[r²SCAN] YScO2 (R-3m): volume = 17 Å³ per atom
[r²SCAN] MgSc2TiN4 (P4/mmm): volume = 11 Å³ per atom
[r2SCAN+rVV10] Cs4SnTe4 (P-43n): volume = 50 Å³ per atom
[r²SCAN] LaC6 (P6/mmm): volume = 11 Å³ per atom
[r²SCAN] OsIr3Al4 (P4/mmm): volume = 13 Å³ per atom
[PBEsol] BaMgBe4 (P6/mmm): volume = 17 Å³ per atom
[r2SCANh] NiPt2O6 (C2/c): volume = 12 Å³ per atom
[HSE06] YAuTe2 (P3m1): volume = 31 Å³ per atom
[r2SCANh] Ba3Nb5O14N (Cm): volume = 14 Å³ per atom
[HSEsol] B4 MgS: volume = 22 Å³ per atom; vs lab value: MgS (Fm-3m): volume = 17.61 Å³/atom (diffraction)
[r²SCAN] Sc3MgZr4Tc16 (P3m1): volume = 17 Å³ per atom
[r²SCAN] Ca4YScN4 (P2/m): volume = 19 Å³ per atom